Calculated properties

rhombohedral MoCo<sub>3</sub>Si<sub>4</sub> in No. 146, +1% equibiaxial strain in (0001), other strain components zero by r²SCAN → average distance from each atom to its closest neighbor 2.316 Å, min. Co–1NN distance 2.301 Å, maximum first-shell bond length around cobalt 2.862 Å
Pb2FeTaO6 in P4/mmm, -3.6% biaxial strain in the (110) plane by OFR2 (remark: not the ground state) → N(E) within ~0.2 eV of E<sub>F</sub> 0.300 states/eV per atom, spin polarisation in the vicinity of the Fermi level -46.23 %, largest single-site spin moment (m<sub>max</sub>) 3.152 Bohr magnetons [measured: unstrained Pb2FeTaO6 (alloy, R3m): ordered moment = 3.08 μB (for Fe, 10 K, neutron powder diffraction)]
S$_{3}$SeVW in P3m1, no. 156, at p = 6 GPa by HISS → magnetization M 0.17 μB per atom
monoclinic In<sub>2</sub>HfSiO<sub>7</sub> in No. 8, uniaxial [001] strain of +1.6% by DD-r²SCANH → calculated minimum direct band gap 5.728 eV